Computed values

r2SCAN+rVV10 run on H4InK (#88) finished: scattering efficiency of the strongest Raman line between 1500 and 3000 cm⁻¹ = 522.8 10⁻⁹ per cm and steradian
r2SCAN+D4 run on Cu2WS4 (copper tungsten sulfide) (#111) finished: density-of-states mass of the electrons = 1.78 mₑ, electrons' least distance to the next band, among the states near their edge = 0.46 eV, electron mass in the lightest direction = 0.81 mₑ, electron mass in the heaviest direction = 1.36 mₑ, electrons' distance to the next band at their edge = 0.69 eV, density-of-states mass of the holes = 2.39 mₑ
r²SCAN run on K2P2Pd (#63) finished: volume = 27.5 Å³ per atom [expt.: volume 26.05 Å³/atom (diffraction)]
HSE06+D3 run on AsIn3SSe2 (#38) finished: net moment = 0.00 μB per atom
r²SCAN run on CoH5NaRb (#47) finished: computed band gap = 0.96 eV
r2SCAN+D4, for the best-conducting or the mean polarisation run on GeHfTe (#129) finished: energy of the lowest plasmon for the best-conducting or the mean polarisation = 18.27 eV
a calculation of effective masses (r2SCAN on HSE06's structure, without spin-orbit coupling) run on Cd3TeO6 (R3) finished: mean hole mass = 3.25 mₑ, density-of-states mass of the electrons = 0.22 mₑ, electron mass in the lightest direction = 0.22 mₑ, electron mass in the heaviest direction = 0.22 mₑ, electrons' distance to the next band at their edge = 4.28 eV, density-of-states mass of the holes = 5.50 mₑ
r²SCAN run on Nd2Ge2O7 (neodymium pyrogermanate) (#14) finished: volume = 13.2 Å³ per atom
r2SCAN+D4 run on C4O11Ta2 (#65) finished: lowest optical vibration = 35 cm⁻¹, highest vibration at Γ, with the longitudinal shift = 1807 cm⁻¹, total width of the hyperbolic ranges = 769 cm⁻¹, lowest polar vibration = 120 cm⁻¹
HSE06 run on As2K2O6Sn (#166) finished: volume = 15.3 Å³ per atom
r²SCAN run on AuO2Tl (#63) finished: computed least direct gap = 1.43 eV
r2SCAN, of the electrons alone, at long wavelengths run on BeTiO3 (beryllium titanate) (#38) finished: refractive index = 1.913, birefringence = 0.298
Boltzmann equation in r2SCAN run on CdNaSb (#216), temperature: 300 finished: mean lattice thermal conductivity in r2SCAN at 300 K = 2.05 W/(m K), lattice thermal conductivity in its worst direction at 300 K by the Boltzmann equation in r2SCAN = 2.05 W/(m K), ratio of the best direction's lattice thermal conductivity to the worst's at 300 K by the Boltzmann equation in r2SCAN = 1.00, mean width of the phonons, as a share of their frequency, at 300 K by the Boltzmann equation in r2SCAN = 2.8 %, share of the lattice thermal conductivity that is tunnelling between modes at 300 K by the Boltzmann equation in r2SCAN = 2 %
HSE06 run on Ba2HfO4 (#62) finished: computed band gap = 4.60 eV
LDA against the same mixture run on AlLiS4 (#14), compare: mixture finished: energy in LDA above the mixture of its competing phases = 19 meV per atom
r2SCAN+rVV10 run on TlF (Pbcm) finished: net moment = 0.00 μB per atom
Boltzmann equation in PET-MAD, on a structure that the potential relaxed and DFT didn't run on KLaSn (F-43m), temperature: 300, grain: 50 finished: share of the lattice thermal conductivity that is tunnelling between modes at 300 K by the Boltzmann equation in a learned potential = 2 %, share of the heat-carrying phonons' scattering that is by four-phonon collisions at 300 K by the Boltzmann equation in a learned potential = 16 %, free path beyond which half of the heat is carried at 300 K by the Boltzmann equation in a learned potential = 26.3 nm, mean lattice thermal conductivity in grains of 50 nm at 300 K by the Boltzmann equation in a learned potential = 1.16 W/(m K)
r²SCAN run on Br2ITl (#166) finished: electronic permittivity = 5.49
r²SCAN run on Br17Li10Sc3Te (#1) finished: energy of formation = -1.77 eV per atom
r²SCAN run on Li2S3Ti (#15) finished: density = 2.70 g/cm³, energy above competing phases = 35 meV/atom, cohesive energy = 4.30 eV/atom
r²SCAN run on Pt3S8V2 (#55) finished: energy of formation = -0.72 eV per atom
r²SCAN run on O5Sb4 (#119) finished: volume = 21.2 Å³ per atom
r2SCAN+rVV10 run on CuTeI (P21/c) finished: mean electron mass = 0.52 electron masses
r2SCAN+rVV10 run on rhombohedral KNbO3 (R3m) finished: density = 4.65 g/cm³, cohesive energy = 6.08 eV/atom [expt.: KNbO3 (orthorhombic, Amm2): density 4.617 g/cm³]
HSE06 run on F3NbS (#44) finished: computed least direct gap = 3.64 eV
r2SCAN+D4 run on HgILuSe (#63) finished: mean electron mass = 0.72 electron masses
r²SCAN run on BaHfN2 (#129) finished: mean electron mass = 0.34 electron masses
PBEsol run on F6Ga2Ti (#160) finished: net moment = 0.00 μB per atom
r²SCAN run on Ti2CN (P4/mmm) finished: energy of formation = -1.48 eV per atom
r²SCAN run on Ta2N (P-3m1) finished: volume = 13.3 Å³ per atom
PBEsol run on Hf2AlB2 (P-6m2) finished: phonon-limited resistivity at 300 K along the best direction = 14.56 μΩ cm, ratio of the highest to the lowest resistivity by direction = 3.14, resistivity at 300 K of a square wire 8 nm wide = 26.7 μΩ cm
HSE06 run on KAgS (Cmcm) finished: computed band gap = 2.99 eV